According to r²SCAN+D3(BJ), rhombohedral Bi$_2$Te$_3$ in R$\bar{3}$m, rhombohedral (at 4.5 GPa) has a minimum optical phonon frequency ω$_{min}$ at the Γ point (imaginary modes negative) of 47.10 1/cm, an orientation-averaged phonon thermal conductivity at 300 K of 3.398 W/(m·K), a lattice thermal conductivity perpendicular to the c axis at 300 K of 3.575 W/(m·K), a c-axis phonon thermal conductivity κ$_{ph}$ at T = 300 K of 3.044 W/(m·K) and an average lattice thermal conductivity of the isotopically pure crystal at 300 K of 3.435 W/(m·K). Measurements on Bi2Te3 (R-3m) find a thermal conductivity of 2 W/(m K) (single crystal, 2.3e+19 carriers per cm³, in the basal plane, 300 K, n-type). Measurements on Bi2Te3 (R-3m) at ambient pressure find a thermal conductivity of 1.7 W/(m K) (300 K) and a thermal conductivity of 0.007 W/(cm K), or 0.7 W/(m K) (along c, 298 K).
At the GGA-PBEsol level, AlGaS$_2$Se$_2$Sr in Ama2, orthorhombic shows a K$_0$ of 37 GPa.
At the r²SCAN+D3(BJ) level, ordered Zr$_{0.5}$Ti$_{0.5}$Te$_2$ in P2/m, monoclinic (remark: without LO-TO splitting) shows a top zone-centre optical mode of 250 1/cm.
At the mBEEF level, Pd$_5$Sn in R32, rhombohedral (on the lattice of Au5Sn) shows an electronic density of states near the Fermi level (within about 0.2 eV) of 0.771 states/eV per atom.
According to GGA-PBEsol, I$_6$InK$_3$Tl$_2$ in Cm, monoclinic has a low-frequency dielectric constant of 10.4.
According to r²SCAN, Ba$_2$LaO$_6$Ta in C2/m, monoclinic has a minimum optical phonon frequency ω$_{min}$ at the Γ point (imaginary modes negative) of 62.46 1/cm.
According to HSE, BaHBrCl in Pm (remark: doubtful: it includes the strain energy of another functional's geometry) has an excess enthalpy over a mechanical mixture of P2/m BaHBr$_2$ and P2/m BaHCl$_2$ of 11.42 meV per atom.
According to GGA-PBEsol, CuIr3 in Cmmm (-1.2% uniaxial strain along [100]) (remark: without LO-TO splitting) has a top zone-centre optical mode of 231 1/cm.
According to PBEsol+DMFT, ordered W$_{0.75}$Mo$_{0.25}$N in P3m1, trigonal has a calculated electronic band gap of 0.00 eV.
According to HISS, CoRhPt4Al6 in I4/mmm has a calculated electronic band gap of 0.00 eV.
At the r²SCAN level, AlTiZn in P$\bar{6}$m2, hexagonal (remark: without LO-TO splitting) shows a top zone-centre optical mode of 363 1/cm.
At the r²SCAN-L level, NTaW in P31m, trigonal shows an atomic volume of 13.0 Å³ per atom.
At the PET-OMat-S (machine-learned potential) level, Be2Ge2PBiAs2 in C2 shows an atomic volume of 21.5 Å³ per atom.
At the HISS level, AgMgNiSc in F$\bar{4}$3m, cubic shows an atomic volume of 17.0 Å³ per atom.
According to GGA-PBEsol, delafossite CuInO$_2$ in R$\bar{3}$m, rhombohedral (+3.6% shear strain between [11-20] and [1-100]) (remark: without LO-TO splitting) has a top zone-centre optical mode of 656 1/cm. Experiment gives unstrained CuInO2 (3-layer polytype, R-3m) a highest zone-centre phonon of 678 cm⁻¹ (powder, Raman).
According to HSE, Cu$_2$HgSSeSiTe$_2$ in Cm, monoclinic has an effective mass of electrons of 0.21 m0.
At the GGA-PBEsol level, CsTl2InCl6 in R3 shows a minimum optical phonon frequency ω$_{min}$ at the Γ point (imaginary modes negative) of 29.67 1/cm, an ε$_∞$ (isotropic average) of 3.239, a directionally averaged long-wavelength refractive index of 1.800 and a birefringence Δn (n$_e$ − n$_o$) of -0.038.
According to PET-MAD-S 1.6 (machine-learned potential), AgHgMg$_2$Zn$_2$ in C2/m, monoclinic has an enthalpy of formation of -0.12 eV per atom.
At the HSE level, ordered In$_{0.5}$Ga$_{0.5}$S in C2, monoclinic shows a calculated electronic band gap of 1.30 eV.
At the r²SCAN level, Al$_6$Cu$_2$Pt$_3$Rh in I4mm, tetragonal (+2% biaxial strain in the (001) plane) shows an atomic volume of 14.0 Å³ per atom.
At the PET-OMat-S (machine-learned potential) level, AlC$_2$Zr in P4/mmm, tetragonal shows a minimum optical phonon frequency ω$_{min}$ at the Γ point (imaginary modes negative) of 184.4 1/cm.
According to DFT-LDA, zincblende MgS has a ΔE relative to P42/mnm of -30.56 meV per atom.
At the GGA-PBEsol level, N$_6$Nb$_5$Ta in R32, rhombohedral shows a minimum optical phonon frequency ω$_{min}$ at the Γ point (imaginary modes negative) of 190.4 1/cm.
At the r²SCAN level, Ag$_6$Au$_2$CdZn$_3$ in C2/m, monoclinic shows an enthalpy of formation of -0.06 eV per atom.
At the r²SCAN level, Ag$_2$HgPbS$_2$Te$_2$ in Fmm2, orthorhombic shows a ρ of 6.548 g/cc, a nearest-neighbor distance averaged over all atoms of 2.617 angstrom, a lattice parameter a of 8.524 angstrom, a cell length b of 8.955 angstrom, a lattice parameter c of 12.53 angstrom and an average distance from the Pb site to its 4 nearest neighbors of 2.753 angstrom.
According to PET-OMat-S (machine-learned potential), RbS$_2$Tl$_3$ in P$\bar{4}$m2, tetragonal (at 0.5 GPa) (remark: without LO-TO splitting) has a top zone-centre optical mode of 164 1/cm.
According to MACE-MPA-0+D3(BJ) (machine-learned potential), CsKMg$_4$P$_4$Rb$_2$ in I4mm, tetragonal (+1% biaxial strain in the (100) plane) has an atomic volume of 25.8 Å³ per atom.
At the GGA-PBEsol level, anti-ThCr2Si2-type Er2BiO2 in I4/mmm shows an enthalpy of formation of -2.58 eV per atom.
At the TM level, 3R-AgAlO$_2$ (+2.4% biaxial strain in the (10-10) plane, other dimensions held) shows a calculated E$_g$^dir of 2.515 eV.
According to GGA-PBEsol, ordered Mg$_{0.75}$Zn$_{0.25}$Se in R$\bar{3}$m, rhombohedral has a C$_{13}$ of 39.56 GPa, a C$_{33}$ of 127.9 GPa, a C$_{44}$ of 40.71 GPa, an isotropic Poisson ratio (VRH) of 0.252, a longitudinal wave velocity of the polycrystalline aggregate of 5.095 km/s and a polycrystalline shear wave velocity of 2.935 km/s.
According to PET-MAD-S 1.6 (machine-learned potential), Cl$_2$Fr$_2$K$_2$O in I4/mmm, tetragonal has an atomic volume of 34.5 Å³ per atom.
According to GGA-PBEsol, Sr4TiSnO8 in C2/m has a Debye temperature from elastic wave velocities of 480.0 K.